Simulation summary

Within r2SCAN, Si₂CGe [P3m1] is found to have a N(E) within ~0.2 eV of EF of 0.163 states/eV per atom. Within PBE, Ca₂Cu₆P₅ (calcium copper phosphide) [I4/mmm] (under biaxial strain of -2% in the (001) plane) is found to have a unit-cell parameter a of 3.933 angstrom, a lattice parameter c of 25.10 angstrom, a crystal density of 5.272 g/cm3, a nearest-neighbor distance averaged over all atoms of 2.435 angstrom, a minimum first-shell coordination distance d_min of Ca of 2.983 angstrom and a maximum first-shell bond length around calcium of 3.195 angstrom. Measurements on unstrained Ca2Cu6P5 (tetragonal, single and double Cu-P layers, I4/mmm) find a = 4.017, c = 24.663 Å (300 K, powder XRD).